Calculated properties

compound, space group, case, measured, functional, remark, result
Na5LiSbAs, "R3m, No. 160", -, -, PET-OMat-S (machine-learned potential), -, lowest optical phonon at the zone centre (negative if imaginary) 45.11 cm⁻¹
Ba3Ni2O6, I4/mmm, -1.6% biaxial strain in the (100) plane, -, r2SCAN meta-GGA, -, net moment 0.2 μB per atom
Ca3CoO6, "Fm-3m, No. 225", -, -, SCAN, -, net moment 0.3 μB per atom
MnVO4, "Pmc21, No. 26", -, -, HSE06 hybrid DFT, doubtful: it includes the strain energy of another functional's geometry, energy of formation -2.1 eV per atom
MgZnO2, "Cm, No. 8", +1.6% biaxial (001) strain at constant perpendicular cell length, -, PET-OMat-S (machine-learned potential), -, "energy relative to the unstrained cell 5.155 meV/atom; mean in-plane stress, positive in tension 4.083 GPa"
CsCl-type RhIn, "Pm-3m, No. 221", (110) plane strained biaxially by -0.5%, unstrained RhIn (Pm-3m): volume = 16.32 Å³/atom (diffraction), r2SCAN+rVV10, -, volume 16 Å³ per atom
BaLuAgS3, Cmcm, -, -, r2SCAN meta-GGA, -, hole mass (harmonic mean over directions) 0.611 m_e
AuSnBi, "I4mm, No. 107", constrained to the AgSnBi lattice, -, BEEF-vdW, doubtful, density of states within about 0.2 eV of the Fermi level 0.502 states/eV per atom; mean Fermi velocity 7.641 10⁵ m/s
Ba3Mg2Cu2As4, "P-3m1, No. 164", -1% axial strain in the [11-20] direction, -, HSE06 hybrid DFT, -, lattice constant a 4.419 Å; lattice constant c 16.91 Å; density 5.187 g/cm³; mean distance to the nearest neighbour 2.804 Å; shortest distance from Mg to its first shell of neighbours 2.666 Å; longest distance from Mg to its first shell of neighbours 2.714 Å
YNaPb2S4, P2/m, -, -, DFT-LDA, -, calculated smallest direct gap 1.062 eV
CaCdAs, "C2/m, No. 12", -, -, DFT (PBEsol), -, calculated smallest direct gap 1.195 eV
HfMnRhNi, "F-43m, No. 216", -, -, DFT (PBEsol), without LO-TO splitting, top optical phonon 200 cm⁻¹
TiCo4Al3, "P4/mmm, No. 123", -, -, mBEEF, doubtful: it includes the strain energy of another functional's geometry, energy of formation -0.6 eV per atom
C10H14O4Pt, "P-1, No. 2", external pressure of 1.5 GPa, -, r2SCAN+rVV10, without LO-TO splitting, top optical phonon 3204 cm⁻¹
SrCaTeO5, "Cm, No. 8", -, -, r2SCAN meta-GGA, -, volume 16 Å³ per atom
Cd3HgZn4Se8, "R3m, No. 160", external pressure of 6 GPa, -, r2SCAN meta-GGA, -, change in volume -8.363 %
InB3P3As, "Cm, No. 8", (001) plane strained biaxially by -0.5%, -, r2SCAN meta-GGA, -, lattice constant a 12.93 Å; lattice constant b 3.424 Å; lattice constant c 6.152 Å; density 4.267 g/cm³; mean distance to the nearest neighbour 2.064 Å; shortest distance from In to its first shell of neighbours 2.372 Å
Ca2NbO3, "C2/m, No. 12", -, -, MS1, doubtful: it includes the strain energy of another functional's geometry, energy of formation -2.4 eV per atom
LiSr2AgO4, "P4/mmm, No. 123", -, -, DFT (PBEsol), -, lowest optical phonon at the zone centre (negative if imaginary) 98.93 cm⁻¹
Pb5S2SeTe2, "I4mm, No. 107", (110) plane strained biaxially by +0.8%, -, LAK, -, volume 34 Å³ per atom
Ag2CaSiS4, Pmn21, "+3% biaxial strain in the (001) plane, other dimensions held", -, SevenNet-0 (machine-learned potential), -, "energy relative to the unstrained cell 13.62 meV/atom; mean in-plane stress, positive in tension 2.872 GPa"
Co4Ni3Ga, "I4/mmm, No. 139", -, -, DFT (PBEsol), -, net moment 0.9 μB per atom
MgSc2HfO6, R3, -, -, SCAN, -, energy of formation -3.7 eV per atom
Ba2PtNi3, "R-3m, No. 166", -2% axial strain in the [0001] direction, -, HSE06 hybrid DFT, -, calculated band gap 0.0 eV
Fe2Pt2CoNi2, "C2/m, No. 12", -, -, DFT (PBEsol), -, mean distance from the Co site to its 12 nearest neighbours 2.562 Å
LaCuSb2O7Cl, "P4/mmm, No. 123", -, -, r2SCAN meta-GGA, -, volume 15 Å³ per atom
ScTaFeGe2, C2/m, on the lattice of ScZrFeGe2, -, MACE-MPA-0 (machine-learned potential), -, shear modulus (Hill average) 46.98 GPa; Young's modulus (Hill average) 120.6 GPa; Poisson's ratio (Hill average) 0.284; longitudinal speed of sound in a polycrystal 4.335 km/s; transverse speed of sound in a polycrystal 2.381 km/s; elastic Debye temperature 306.6 K
ScHfIn4, F-43m, -, -, PET-OMAD-S (machine-learned potential), -, bulk modulus 82 GPa
TaAu5, "P4/mmm, No. 123", -1.5% axial strain in the [100] direction, -, OFR2, -, calculated band gap 0.0 eV
CsRbOsO4, "C2, No. 5", -, -, r2SCAN meta-GGA, -, mean electron mass 3.33 electron masses
Hf5NbC3, "P31m, No. 157", -, -, PBEsol+DMFT, -, calculated band gap 0.0 eV
MoTiS2Te2, "P-6m2, No. 187", -, -, rev-vdW-DF2, -, energy of formation -0.8 eV per atom